Simulation summary

LDA (VWN) run on CdI2-type ferrous bromide finished: magnetic moment = 1.33 μB per atom; vs measured: saturation moment per atom = 1.416 μB (in a saturating field, 4.2 K, magnetization above the metamagnetic transition at 3.15 T)
DFT (PBEsol) run on hexagonal close-packed thulium finished: magnetic moment = 1.08 μB per atom; vs measured: saturation moment per atom = 7.12 μB (observed saturation moment)
vdW-DF-cx run on Fe9 Ga2 Ge1 (I4/mmm, No. 139) finished: magnetic moment = 1.49 μB per atom
DFT (LDA) run on Cr2 Cu1 S4 Sc1 (P4/mmm, No. 123), at p = 2.5 GPa finished: magnetic moment = 0.00 μB per atom
DFT (PBEsol) run on Cs2RuCl6 (Fm-3m), -0.75% uniaxial strain along [001] finished: magnetic moment = 0.22 μB per atom
DFT (PBE) run on Ga3 Ge1 Ni1 Y1 (I4mm, No. 107) finished: magnetic moment = 0.00 μB per atom
DFT (PBEsol) run on Co1 Pd1 (R-3m, No. 166) finished: magnetic moment = 1.09 μB per atom; vs measured: Co1 Pd1 (Fm-3m): saturation moment per atom = 1.16 μB (extrapolated to 0 K and infinite field, magnetic induction)
DFT (PBE) run on Fe2 Pb1 Ru1 (Fm-3m, No. 225) finished: magnetic moment = 1.45 μB per atom